DFT results

| crystal | symmetry | case | functional | calculated VBM–CBM gap [eV] | experiment |
|---|---|---|---|---|---|
| C10H8N2S2 | No. 14 | at 1 GPa | r²SCAN+D3(BJ)-ATM | 2.85 | - |
| TeSe | No. 186 | - | r2SCAN meta-GGA | 0.00 | Se0.5Te0.5 (alloy, P3121): optical gap = 0.75 eV (approximate, nominal composition, optical absorption) |
| Sc2PtCu2 | No. 139 | - | r²SCAN+SOC | 0.00 | - |
| FeAg2Cu3Sn6 | No. 156 | - | rSCAN | 0.00 | - |
| Sr2SnTiO6 | P4/mmm | - | DFT (PBEsol) | 1.89 | - |
| HfPt2S2Se4 | No. 156 | at 1 GPa | HSE06+D3 | 0.49 | - |
| A15 V3Sn | No. 223 | -3.6% uniaxial deformation along [111] | HSE06 hybrid DFT | 0.00 | unstrained V3Sn (Pm-3n): band gap = 0 eV (a metal, no gap) |
| Hf3Si3N8 | No. 146 | - | DFT (PBEsol) | 2.72 | - |
| FePd | R-3m | - | rMS-RPBEl | 0.00 | - |
| Ni6RhCo | No. 123 | - | WC | 0.00 | - |
| CoPtAl2 | P21 | +1.5% uniaxial strain along [100], other dimensions held | HSE06 hybrid DFT | 0.00 | - |
| TaHf7N4 | No. 156 | ε_biax = +1.6% in the (0001) plane, all other strains zero | HSE06 hybrid DFT | 0.00 | - |